Computed values

r2SCAN run on Sr2Pd2Al [Fdd2] finished: Al quadrupolar coupling magnitude = 6.70 MHz, Al NQR frequency ν_NQR (highest line) = 1.92 MHz
r2SCAN+rVV10 run on RbMgZnBr5 [C2/c, #15] finished: Mg quadrupolar coupling magnitude = 7.08 MHz, Mg NQR frequency ν_NQR (highest line) = 1.99 MHz, Zn-site Vzz = -1.13 ×10²¹ V/m², electric field gradient asymmetry η at the zinc nucleus = 0.30, Zn quadrupolar coupling magnitude = 3.33 MHz, Zn NQR frequency ν_NQR (highest line) = 0.981 MHz
r2SCAN run on Sr2ZnGaN [P21/m, #11] finished: Ga quadrupolar coupling magnitude = 46.9 MHz, Ga NQR frequency ν_NQR (highest line) = 23.6 MHz, N-site Vzz = 1.96 ×10²¹ V/m², electric field gradient asymmetry η at the nitrogen nucleus = 0.42, N quadrupolar coupling magnitude = 0.967 MHz, N NQR frequency ν_NQR (highest line) = 0.828 MHz
r2SCAN run on Ni3Pd3Ge2Si [P-62m, #189] finished: Pd quadrupolar coupling magnitude = 40.5 MHz, Pd NQR frequency ν_NQR (highest line) = 10.7 MHz, Ge-site Vzz = 6.22 ×10²¹ V/m², electric field gradient asymmetry η at the germanium nucleus = 0.00, Ge quadrupolar coupling magnitude = 29.5 MHz, Ge NQR frequency ν_NQR (highest line) = 4.91 MHz
r2SCAN run on MnCoPt3 [Cmcm, #63] finished: Co quadrupolar coupling magnitude = 39.7 MHz, Co NQR frequency ν_NQR (highest line) = 8.50 MHz
r2SCAN+rVV10 run on Rb2TiI4Br2 [C2/m, #12] finished: Ti quadrupolar coupling magnitude = 18.0 MHz, Ti NQR frequency ν_NQR (highest line) = 3.85 MHz, I-site Vzz = 31.4 ×10²¹ V/m², electric field gradient asymmetry η at the iodine nucleus = 0.25, I quadrupolar coupling magnitude = 522 MHz, I NQR frequency ν_NQR (highest line) = 155 MHz
r2SCAN run on SrHfGe2O7 [C2, #5] finished: Hf quadrupolar coupling magnitude = 1329 MHz, Hf NQR frequency ν_NQR (highest line) = 283 MHz, Ge-site Vzz = 6.27 ×10²¹ V/m², electric field gradient asymmetry η at the germanium nucleus = 0.84, Ge quadrupolar coupling magnitude = 29.7 MHz, Ge NQR frequency ν_NQR (highest line) = 4.66 MHz
r2SCAN run on CrNiP [P-62m, #189] finished: Ni quadrupolar coupling magnitude = 4.73 MHz, Ni NQR frequency ν_NQR (highest line) = 2.38 MHz
r2SCAN run on Nd3BeCrS7 [P63, #173] finished: Cr quadrupolar coupling magnitude = 3.57 MHz, Cr NQR frequency ν_NQR (highest line) = 1.78 MHz
r2SCAN run on Sc2NiIn [P4/mmm, #123] finished: Ni quadrupolar coupling magnitude = 1.84 MHz, Ni NQR frequency ν_NQR (highest line) = 0.921 MHz, In-site Vzz = -8.31 ×10²¹ V/m², electric field gradient asymmetry η at the indium nucleus = 0.00, In quadrupolar coupling magnitude = 155 MHz, In NQR frequency ν_NQR (highest line) = 25.8 MHz
r2SCAN run on KBa2Al2F11 [I4/mmm, #139] finished: Ba quadrupolar coupling magnitude = 20.2 MHz, Ba NQR frequency ν_NQR (highest line) = 10.1 MHz, Al-site Vzz = 0.76 ×10²¹ V/m², electric field gradient asymmetry η at the aluminum nucleus = 0.00, Al quadrupolar coupling magnitude = 2.69 MHz, Al NQR frequency ν_NQR (highest line) = 0.808 MHz
r2SCAN run on Rb3ScCr2S6 [C2/m, #12] finished: Cr quadrupolar coupling magnitude = 0.767 MHz, Cr NQR frequency ν_NQR (highest line) = 0.389 MHz
r2SCAN run on KCo2S2 [I4/mmm, #139] finished: Co quadrupolar coupling magnitude = 15.7 MHz, Co NQR frequency ν_NQR (highest line) = 3.37 MHz, S-site Vzz = -1.29 ×10²¹ V/m², electric field gradient asymmetry η at the sulfur nucleus = 0.00, S quadrupolar coupling magnitude = 2.16 MHz, S NQR frequency ν_NQR (highest line) = 1.08 MHz
r2SCAN run on NaLiCu2F8 [I422, #97] finished: Li quadrupolar coupling magnitude = 0.020 MHz, Li NQR frequency ν_NQR (highest line) = 0.010 MHz, Cu-site Vzz = -24.3 ×10²¹ V/m², electric field gradient asymmetry η at the copper nucleus = 0.03, Cu quadrupolar coupling magnitude = 129 MHz, Cu NQR frequency ν_NQR (highest line) = 64.5 MHz
r2SCAN+U+rVV10 run on KMnBrCl2 [P4/mmm] finished: Mn quadrupolar coupling magnitude = 13.8 MHz, Mn NQR frequency ν_NQR (highest line) = 4.14 MHz, Br-site Vzz = 17.8 ×10²¹ V/m², electric field gradient asymmetry η at the bromine nucleus = 0.00, Br quadrupolar coupling magnitude = 133 MHz, Br NQR frequency ν_NQR (highest line) = 66.4 MHz
r2SCAN+U run on Li4CrSbO6 [C2, #5] finished: Sb quadrupolar coupling magnitude = 33.1 MHz, Sb NQR frequency ν_NQR (highest line) = 8.93 MHz
r2SCAN run on LaCuZnAl2 [Imm2, #44] finished: Cu quadrupolar coupling magnitude = 4.94 MHz, Cu NQR frequency ν_NQR (highest line) = 2.53 MHz, Zn-site Vzz = -2.76 ×10²¹ V/m², electric field gradient asymmetry η at the zinc nucleus = 0.52, Zn quadrupolar coupling magnitude = 8.14 MHz, Zn NQR frequency ν_NQR (highest line) = 2.33 MHz
r2SCAN run on Ba2Au3AlSn4 [P-4m2] finished: Al quadrupolar coupling magnitude = 6.65 MHz, Al NQR frequency ν_NQR (highest line) = 2.00 MHz
r2SCAN run on NaReO4 [I41/a, #88] finished: Re quadrupolar coupling magnitude = 309 MHz, Re NQR frequency ν_NQR (highest line) = 92.6 MHz, O-site Vzz = 3.30 ×10²¹ V/m², electric field gradient asymmetry η at the oxygen nucleus = 0.29, O quadrupolar coupling magnitude = 2.04 MHz, O NQR frequency ν_NQR (highest line) = 0.603 MHz [experiment: quadrupole coupling 284.54 MHz (for Re, for ¹⁸⁷Re, at 291.8 K, by nuclear quadrupole resonance, on a powder)]
r2SCAN run on CaRuF5 [P21/c] finished: Ru quadrupolar coupling magnitude = 208 MHz, Ru NQR frequency ν_NQR (highest line) = 62.1 MHz
r2SCAN+U run on Rb2Cu3PdF12 [R-3m, #166] finished: Cu quadrupolar coupling magnitude = 114 MHz, Cu NQR frequency ν_NQR (highest line) = 57.2 MHz
r2SCAN run on Cr2Pt9Sb [P4/mmm, #123] finished: Sb quadrupolar coupling magnitude = 47.5 MHz, Sb NQR frequency ν_NQR (highest line) = 14.3 MHz
r2SCAN+rVV10 run on Cs3CaGe2Br9 [P-3m1, #164] finished: Ge quadrupolar coupling magnitude = 0.687 MHz, Ge NQR frequency ν_NQR (highest line) = 0.115 MHz
r2SCAN+rVV10 run on Rb3MnSc3Te8 [R-3m, #166] finished: Mn quadrupolar coupling magnitude = 3.62 MHz, Mn NQR frequency ν_NQR (highest line) = 1.09 MHz, Sc-site Vzz = 0.57 ×10²¹ V/m², electric field gradient asymmetry η at the scandium nucleus = 0.54, Sc quadrupolar coupling magnitude = 3.03 MHz, Sc NQR frequency ν_NQR (highest line) = 0.630 MHz